Simulation summary

Formula & Space group & Method & Remark & Result & measured \\
\hline
cubic TlAs & F$\bar{4}$3m, #216 & r2SCAN meta-GGA & without scattering by electrons; metallic, and in good metals electrons carry most of the heat; the lattice part leaves out scattering by electrons, so may be too high & a-axis lattice thermal conductivity at room temperature (r2SCAN, phonon BTE) 9.57 W/m-K; component of the lattice thermal conductivity tensor along b at room temperature (DFT-r2SCAN, BTE) 9.57 W/m-K; lattice thermal conductivity κ$_{L}$ in the c direction at room temperature from the phonon BTE with the r2SCAN functional 9.57 W/m-K; direction-averaged phonon thermal conductivity of the isotopically pure crystal at room temperature from the Boltzmann transport equation with r2SCAN 9.61 W/m-K; largest eigenvalue of κ$_{lat}$ (r2SCAN, phonon BTE, T = 300 K) 9.57 W/m-K & - \\
Sr3Rh(CN)3 & P63/m & r2SCAN meta-GGA & - & a-axis lattice thermal conductivity at room temperature (r2SCAN, phonon BTE) 1.41 W/m-K; component of the lattice thermal conductivity tensor along b at room temperature (DFT-r2SCAN, BTE) 1.41 W/m-K; lattice thermal conductivity κ$_{L}$ in the c direction at room temperature from the phonon BTE with the r2SCAN functional 2.49 W/m-K; MFP below which phonons contribute 50% of κ$_{lat}$ at room temperature (r²SCAN, BTE) 21.9 nm; direction-averaged phonon thermal conductivity of the isotopically pure crystal at room temperature from the Boltzmann transport equation with r2SCAN 1.77 W/m-K; proportion of heat-carrying phonon scattering due to four-phonon interactions in an r2SCAN BTE calculation at room temperature 30.0 % & - \\
Sm2InTe & Cmcm, orthorhombic & r2SCAN meta-GGA & without scattering by electrons; metallic, and in good metals electrons carry most of the heat; the lattice part leaves out scattering by electrons, so may be too high & a-axis lattice thermal conductivity at room temperature (r2SCAN, phonon BTE) 7.68 W/m-K; component of the lattice thermal conductivity tensor along b at room temperature (DFT-r2SCAN, BTE) 3.78 W/m-K; lattice thermal conductivity κ$_{L}$ in the c direction at room temperature from the phonon BTE with the r2SCAN functional 8.04 W/m-K; direction-averaged phonon thermal conductivity of the isotopically pure crystal at room temperature from the Boltzmann transport equation with r2SCAN 6.71 W/m-K; largest eigenvalue of κ$_{lat}$ (r2SCAN, phonon BTE, T = 300 K) 8.04 W/m-K & - \\
reidite (ZrSiO$_{4}$) & - & r2SCAN meta-GGA & - & a-axis lattice thermal conductivity at room temperature (r2SCAN, phonon BTE) 18.24 W/m-K; component of the lattice thermal conductivity tensor along b at room temperature (DFT-r2SCAN, BTE) 18.24 W/m-K; lattice thermal conductivity κ$_{L}$ in the c direction at room temperature from the phonon BTE with the r2SCAN functional 12.14 W/m-K; MFP below which phonons contribute 50% of κ$_{lat}$ at room temperature (r²SCAN, BTE) 53.3 nm; direction-averaged phonon thermal conductivity of the isotopically pure crystal at room temperature from the Boltzmann transport equation with r2SCAN 16.51 W/m-K; proportion of heat-carrying phonon scattering due to four-phonon interactions in an r2SCAN BTE calculation at room temperature 1.9 % & ZrSiO4 (zircon, I41/amd): thermal conductivity 0.0401 W/(cm K) (single crystal, in the basal plane, 318.7 K, natural crystal with some impurity), thermal conductivity 4.8 W/(m K) (along c, 298 K) \\
orthorhombic ordered ZnTe$_{0.25}$S$_{0.75}$ & Pmn2$_{1}$, #31 & r²SCAN+rVV10 & - & a-axis lattice thermal conductivity at room temperature (r2SCAN, phonon BTE) 16.47 W/m-K; component of the lattice thermal conductivity tensor along b at room temperature (DFT-r2SCAN, BTE) 14.62 W/m-K; lattice thermal conductivity κ$_{L}$ in the c direction at room temperature from the phonon BTE with the r2SCAN functional 17.49 W/m-K; MFP below which phonons contribute 50% of κ$_{lat}$ at room temperature (r²SCAN, BTE) 278.8 nm; direction-averaged phonon thermal conductivity of the isotopically pure crystal at room temperature from the Boltzmann transport equation with r2SCAN 17.38 W/m-K; proportion of heat-carrying phonon scattering due to four-phonon interactions in an r2SCAN BTE calculation at room temperature 18.6 % & - \\
orthorhombic ordered Mg$_{0.4}$Cd$_{0.2}$Zn$_{0.4}$Se & Imm2, #44 & r2SCAN meta-GGA & - & a-axis lattice thermal conductivity at room temperature (r2SCAN, phonon BTE) 8.20 W/m-K; component of the lattice thermal conductivity tensor along b at room temperature (DFT-r2SCAN, BTE) 5.11 W/m-K; lattice thermal conductivity κ$_{L}$ in the c direction at room temperature from the phonon BTE with the r2SCAN functional 6.89 W/m-K; MFP below which phonons contribute 50% of κ$_{lat}$ at room temperature (r²SCAN, BTE) 103.4 nm; direction-averaged phonon thermal conductivity of the isotopically pure crystal at room temperature from the Boltzmann transport equation with r2SCAN 6.97 W/m-K; proportion of heat-carrying phonon scattering due to four-phonon interactions in an r2SCAN BTE calculation at room temperature 15.0 % & - \\
monoclinic Na$_{2}$TeO$_{3}$ & P2$_{1}$/c, #14 & r2SCAN meta-GGA & - & a-axis lattice thermal conductivity at room temperature (r2SCAN, phonon BTE) 1.84 W/m-K; component of the lattice thermal conductivity tensor along b at room temperature (DFT-r2SCAN, BTE) 1.81 W/m-K; lattice thermal conductivity κ$_{L}$ in the c direction at room temperature from the phonon BTE with the r2SCAN functional 1.89 W/m-K; MFP below which phonons contribute 50% of κ$_{lat}$ at room temperature (r²SCAN, BTE) 15.6 nm; direction-averaged phonon thermal conductivity of the isotopically pure crystal at room temperature from the Boltzmann transport equation with r2SCAN 1.86 W/m-K; proportion of heat-carrying phonon scattering due to four-phonon interactions in an r2SCAN BTE calculation at room temperature 12.2 % & - \\
CuGeAsSe & R3m & r²SCAN+rVV10 & without scattering by electrons; metallic, and in good metals electrons carry most of the heat; the lattice part leaves out scattering by electrons, so may be too high & a-axis lattice thermal conductivity at room temperature (r2SCAN, phonon BTE) 16.07 W/m-K; component of the lattice thermal conductivity tensor along b at room temperature (DFT-r2SCAN, BTE) 16.07 W/m-K; lattice thermal conductivity κ$_{L}$ in the c direction at room temperature from the phonon BTE with the r2SCAN functional 12.75 W/m-K; direction-averaged phonon thermal conductivity of the isotopically pure crystal at room temperature from the Boltzmann transport equation with r2SCAN 15.35 W/m-K; largest eigenvalue of κ$_{lat}$ (r2SCAN, phonon BTE, T = 300 K) 16.07 W/m-K & - \\
ZnB4O7 & Cmcm & r2SCAN meta-GGA & - & a-axis lattice thermal conductivity at room temperature (r2SCAN, phonon BTE) 20.88 W/m-K; component of the lattice thermal conductivity tensor along b at room temperature (DFT-r2SCAN, BTE) 25.17 W/m-K; lattice thermal conductivity κ$_{L}$ in the c direction at room temperature from the phonon BTE with the r2SCAN functional 24.73 W/m-K; MFP below which phonons contribute 50% of κ$_{lat}$ at room temperature (r²SCAN, BTE) 134.4 nm; direction-averaged phonon thermal conductivity of the isotopically pure crystal at room temperature from the Boltzmann transport equation with r2SCAN 24.31 W/m-K; proportion of heat-carrying phonon scattering due to four-phonon interactions in an r2SCAN BTE calculation at room temperature 4.0 % & - \\
LaS2 & Pnma & r2SCAN meta-GGA & - & a-axis lattice thermal conductivity at room temperature (r2SCAN, phonon BTE) 3.06 W/m-K; component of the lattice thermal conductivity tensor along b at room temperature (DFT-r2SCAN, BTE) 2.33 W/m-K; lattice thermal conductivity κ$_{L}$ in the c direction at room temperature from the phonon BTE with the r2SCAN functional 3.13 W/m-K; MFP below which phonons contribute 50% of κ$_{lat}$ at room temperature (r²SCAN, BTE) 21.9 nm; direction-averaged phonon thermal conductivity of the isotopically pure crystal at room temperature from the Boltzmann transport equation with r2SCAN 2.85 W/m-K; proportion of heat-carrying phonon scattering due to four-phonon interactions in an r2SCAN BTE calculation at room temperature 4.7 % & - \\
CuInTeS & I212121 & r²SCAN+rVV10 & - & a-axis lattice thermal conductivity at room temperature (r2SCAN, phonon BTE) 6.07 W/m-K; component of the lattice thermal conductivity tensor along b at room temperature (DFT-r2SCAN, BTE) 5.79 W/m-K; lattice thermal conductivity κ$_{L}$ in the c direction at room temperature from the phonon BTE with the r2SCAN functional 4.57 W/m-K; MFP below which phonons contribute 50% of κ$_{lat}$ at room temperature (r²SCAN, BTE) 100.6 nm; direction-averaged phonon thermal conductivity of the isotopically pure crystal at room temperature from the Boltzmann transport equation with r2SCAN 5.54 W/m-K; proportion of heat-carrying phonon scattering due to four-phonon interactions in an r2SCAN BTE calculation at room temperature 19.5 % & - \\
orthorhombic Pt$_{2}$Gd$_{7}$Te$_{2}$ & Imm2, #44 & r2SCAN meta-GGA & without scattering by electrons or spins; metallic, and in good metals electrons carry most of the heat; the lattice part leaves out scattering by electrons, so may be too high & a-axis lattice thermal conductivity at room temperature (r2SCAN, phonon BTE) 1.03 W/m-K; component of the lattice thermal conductivity tensor along b at room temperature (DFT-r2SCAN, BTE) 0.71 W/m-K; lattice thermal conductivity κ$_{L}$ in the c direction at room temperature from the phonon BTE with the r2SCAN functional 0.63 W/m-K; direction-averaged phonon thermal conductivity of the isotopically pure crystal at room temperature from the Boltzmann transport equation with r2SCAN 0.79 W/m-K; largest eigenvalue of κ$_{lat}$ (r2SCAN, phonon BTE, T = 300 K) 1.03 W/m-K & - \\
half-Heusler TaFeSb & F-43m & r2SCAN meta-GGA & - & a-axis lattice thermal conductivity at room temperature (r2SCAN, phonon BTE) 31.01 W/m-K; component of the lattice thermal conductivity tensor along b at room temperature (DFT-r2SCAN, BTE) 31.01 W/m-K; lattice thermal conductivity κ$_{L}$ in the c direction at room temperature from the phonon BTE with the r2SCAN functional 31.01 W/m-K; MFP below which phonons contribute 50% of κ$_{lat}$ at room temperature (r²SCAN, BTE) 64.8 nm; direction-averaged phonon thermal conductivity of the isotopically pure crystal at room temperature from the Boltzmann transport equation with r2SCAN 31.29 W/m-K; proportion of heat-carrying phonon scattering due to four-phonon interactions in an r2SCAN BTE calculation at room temperature 3.2 % & thermal conductivity 8.8 W/(m K) (polycrystal, 295 K, laser flash) \\
cubic ordered Mg$_{0.75}$Zn$_{0.25}$Se & P$\bar{4}$3m, #215 & r2SCAN meta-GGA & - & a-axis lattice thermal conductivity at room temperature (r2SCAN, phonon BTE) 16.23 W/m-K; component of the lattice thermal conductivity tensor along b at room temperature (DFT-r2SCAN, BTE) 16.23 W/m-K; lattice thermal conductivity κ$_{L}$ in the c direction at room temperature from the phonon BTE with the r2SCAN functional 16.23 W/m-K; MFP below which phonons contribute 50% of κ$_{lat}$ at room temperature (r²SCAN, BTE) 133.8 nm; direction-averaged phonon thermal conductivity of the isotopically pure crystal at room temperature from the Boltzmann transport equation with r2SCAN 17.40 W/m-K; proportion of heat-carrying phonon scattering due to four-phonon interactions in an r2SCAN BTE calculation at room temperature 14.8 % & - \\
monoclinic Be$_{2}$HgTe$_{3}$ & Cc, #9 & r2SCAN meta-GGA & - & a-axis lattice thermal conductivity at room temperature (r2SCAN, phonon BTE) 3.01 W/m-K; component of the lattice thermal conductivity tensor along b at room temperature (DFT-r2SCAN, BTE) 2.77 W/m-K; lattice thermal conductivity κ$_{L}$ in the c direction at room temperature from the phonon BTE with the r2SCAN functional 2.86 W/m-K; MFP below which phonons contribute 50% of κ$_{lat}$ at room temperature (r²SCAN, BTE) 206.2 nm; direction-averaged phonon thermal conductivity of the isotopically pure crystal at room temperature from the Boltzmann transport equation with r2SCAN 2.93 W/m-K; proportion of heat-carrying phonon scattering due to four-phonon interactions in an r2SCAN BTE calculation at room temperature 16.1 % & - \\
Mg3ZnS4 & P-43m & r2SCAN meta-GGA & - & a-axis lattice thermal conductivity at room temperature (r2SCAN, phonon BTE) 17.72 W/m-K; component of the lattice thermal conductivity tensor along b at room temperature (DFT-r2SCAN, BTE) 17.72 W/m-K; lattice thermal conductivity κ$_{L}$ in the c direction at room temperature from the phonon BTE with the r2SCAN functional 17.72 W/m-K; MFP below which phonons contribute 50% of κ$_{lat}$ at room temperature (r²SCAN, BTE) 70.3 nm; direction-averaged phonon thermal conductivity of the isotopically pure crystal at room temperature from the Boltzmann transport equation with r2SCAN 18.65 W/m-K; proportion of heat-carrying phonon scattering due to four-phonon interactions in an r2SCAN BTE calculation at room temperature 9.0 % & - \\